Computed values

Co2Ge (Pnma) | PBE | density of states within about 0.4 eV of the Fermi level 0.923 states/eV per atom | spin polarisation near the Fermi level -30.55 % | largest spin moment on one atom 0.814 μB
Pt3 S1 Se5, S-site Sb (SbS) in a sheet, substituted fraction x = 1/4 | LDA | computed widest gap near the Fermi level 1.122 eV | computed gap between filled and empty levels 0.000 eV
Ba3Zn3P2TeO14 (P321) | PBE+D3 | formation energy -2.18 eV/atom
Al2 O6 Sc1 Ti1 (R3) | optB86b-vdW (remark: doubtful: it includes the strain energy of another functional's geometry) | energy of mixing from ScAlO3 and TiAlO3 in the R3c structure 18.70 meV/atom
HfZr3N4 (P-6m2) | PET-OMAD-S (machine-learned potential) | shear modulus (Hill average) 146.7 GPa | Young's modulus (Hill average) 362.9 GPa | elastic constant C11 433.0 GPa | elastic constant C12 145.9 GPa | elastic constant C13 115.3 GPa | elastic constant C33 453.1 GPa
Co1 Ni2 O6 Te1 (R3) | PBE | lattice constant a 5.164 Å | lattice constant c 13.97 Å
Mo1 N2 Ta1 (10-10) (P-3m1), 9.9 Å thin film | PBEsol | density of states within about 0.2 eV of the Fermi level 0.399 states/eV per atom
C5 Hf4 Ti4 (C2/m) | r2SCAN | formation energy -0.88 eV/atom
rock-salt HfN (Fm-3m), (001) surface, 4.5 Å film | rev-vdW-DF2 | work function 3.22 eV [lab value: HfN (Fm-3m): work function = 3.7 eV]
Al3 N2 P1 (110) (Cmc2_1), 10.1 Å thin film | LDA (remark: doubtful: it includes the strain energy of another functional's geometry) | surface energy 1.50 J/m2
CuZn2InSe4 (I-42m) | PBEsol | lattice constant a 5.701 Å | lattice constant c 11.43 Å
Si4 Ti1 Zr1 (F222) | PBE | volume 15.5 Å³/atom
NiSi (nickel monosilicide), (100) surface slab, thickness: approx. 10 Å | PBEsol | work function 4.87 eV
Bi2 Ge1 S2 Te2 (R3m) | r²SCAN+rVV10 | computed smallest direct gap 1.093 eV
Cu2 La1 Si2 (100) (I4/mmm), 6.2 Å thin film | PBEsol | surface energy 1.65 J/m2
Ge1 Si1 Ta1 (0001) (P3_212), 6.6 Å thin film | PBEsol | density of states within about 0.2 eV of the Fermi level 0.747 states/eV per atom
Al1 As1 In1 P1 (11-20) (P3m1), 4.1 Å thin film | PBEsol | electron affinity 3.54 eV
Ge9 Sn1 (R3m), neutral vacant Ge site (VGe) (site 6 of 9), 30-atom supercell, Sn-rich conditions | PET-OMAD-S (machine-learned potential) | formation energy 2.33 eV
Al1 Ga1 O3 (0001) (R-3), 17.7 Å thin film | HSE06@PBE | computed band gap 5.60 eV [lab value: Al1 Ga1 O3 (alloy, R-3c): band gap = 6.45 eV (film, XPS energy-loss onset)]
MgZnF4 (Cmmm), neutral Mg vacancy, under -2% of biaxial strain in the (001) plane ({001} on the underlying tetragonal axes), 24-atom cell | PBE | mean outward shift of the defect site's first shell of neighbours 0.132 Å | largest shift of a host atom 0.162 Å
Ge1 Hf2 O8 Sn1 (Immm), neutral O self-interstitial (O_i), 36 atoms per supercell, pure elements as reference | MACE-MPA-0 (machine-learned potential) | formation energy 1.66 eV
Ge1 S1 Se1 Sn1 (Pm), neutral vacant S site (VS) (next to 2 Ge and 1 Sn), 32 atoms per supercell, pure elements as reference | vdW-DF2 (remark: doubtful: it includes the strain energy of another functional's geometry) | formation energy 2.16 eV
HgCd2S2Se (P3m1), (11-20) surface, 8.5 Å film | HSE06 | electron affinity 4.30 eV
Ge1 Si5 Sn6 (P1), neutral Li interstitial defect (Li_i), 24 atoms per supercell, pure elements as reference | PET-OMAD-S (machine-learned potential) | formation energy -0.32 eV